At the DFT (r2SCAN) level, Sn3MoO6 (P21/c) shows a net spin moment of 0.00 Bohr magnetons per atom.
At the hybrid DFT (HSE06) level, Cu3AsS4 (I-42m) shows a calculated smallest valence-to-conduction band separation at the same k-point of 0.90 eV. As measured, Cu3AsS4 (I-42m) has a band gap of 1.2 eV.
At the r2SCAN+rVV10 level, a K2Hg3Sn2(01-15) slab (R-3m) shows a surface energy γ of 0.30 J/m2.
At the DFT (r2SCAN) level, a MnCu2(001) slab (P4/nmm) shows a surface energy γ of 1.85 J/m2.
According to DFT (r2SCAN), YPt2In (Fm-3m) has a calculated bandgap energy of 0.00 eV.
At the r2SCAN+U level, Nb2VO6 (Pbcn) shows a crystallographic density D_x of 5.33 g/cm3.
At the DFT (r2SCAN) level, Ti5NiN (P4/nmm) shows a crystallographic density D_x of 5.31 g/cm3, a decomposition energy ΔE_d (compound minus competing phases) of 70 meV per atom, an energy of cohesion of 5.38 eV atom⁻¹ and a DOS(E_F) of 0.71 per eV per atom.
At the DFT (r2SCAN) level, Co2Pd5GaS2 (I4/mmm) shows a formation energy per atom of -0.30 eV atom⁻¹.
According to r2SCAN+rVV10, Er6CoBr10 (P-1) has a volume per atom of 29.2 Å3/atom.
According to DFT (r2SCAN), Ta7Si (C2/m) has a crystallographic density D_x of 15.43 g/cm3, a decomposition energy ΔE_d (compound minus competing phases) of 20 meV per atom, an energy of cohesion of 7.77 eV atom⁻¹ and a DOS(E_F) of 0.87 per eV per atom.
According to r2SCAN+rVV10, zinc-blende SrO (F-43m) has a shear modulus of elasticity of 13 GPa and a Young modulus of 36 GPa. Measurements on SrO (Fm-3m) find a Young's modulus of 146.9 GPa (240 K, Hill average of single-crystal elastic constants). Measurements on SrO (cubic, Fm-3m) find a shear modulus of 59 GPa (polycrystal, 293 K).
According to r2SCAN+U, Fe2O(O2)2 (I422) has a bulk modulus of 115 GPa.